Simulation summary

Compound & Symmetry & Case & Method & Result & measured \\
\hline
Mo3 S4 Se4 Ta1 & P3m1 & - & r2SCAN+D3(BJ) & lowest zone-center optical phonon frequency (negative if imaginary) 17.29 cm⁻¹ & - \\
Mg1 O8 Sb4 & P$\bar{1}$ & - & SCAN0 & calculated smallest direct gap 3.813 eV & - \\
metallic rhodium & P6$_3$/mmc & - & GGA-PBEsol & volume per atom 14 Å3/atom & Rh (Fm-3m): volume 13.75 Å³/atom (diffraction) \\
VF2Cl2 & P2/c & - & HISS & maximum local spin moment 0.847 μ_B & - \\
ordered Hg$_{0.5}$Cd$_{0.5}$S$_{0.5}$Se$_{0.5}$ & R3m & - & GGA-PBEsol & elastic constant C$_{44}$ 13.18 GPa; Poisson's ratio (Hill) 0.372; aggregate compressional wave velocity V$_P$ 3.404 km s⁻¹; transverse acoustic velocity v$_T$ in polycrystalline form 1.538 km s⁻¹; Debye temperature (elastic) 172.8 K & - \\
ordered SiSe$_{0.5}$S$_{1.5}$ & C2 & - & PBEsol+D3(BJ) & average electron effective mass 0.43 m0 & - \\
F6 Li1 Pt1 Rb1 & P312 & - & SevenNet-0 (machine-learned potential) & VRH shear modulus G 10.83 GPa; Young's modulus (Voigt–Reuss–Hill average) 28.53 GPa; elastic constant C$_{11}$ 43.69 GPa; elastic constant C$_{12}$ 22.82 GPa; elastic constant C$_{13}$ 16.32 GPa; elastic constant C$_{33}$ 37.60 GPa & - \\
Au1 Rh1 & P$\bar{6}$m2 & constrained to the IrRh lattice & r2SCAN+rVV10 & total magnetic moment per atom 0.4 μB/atom & - \\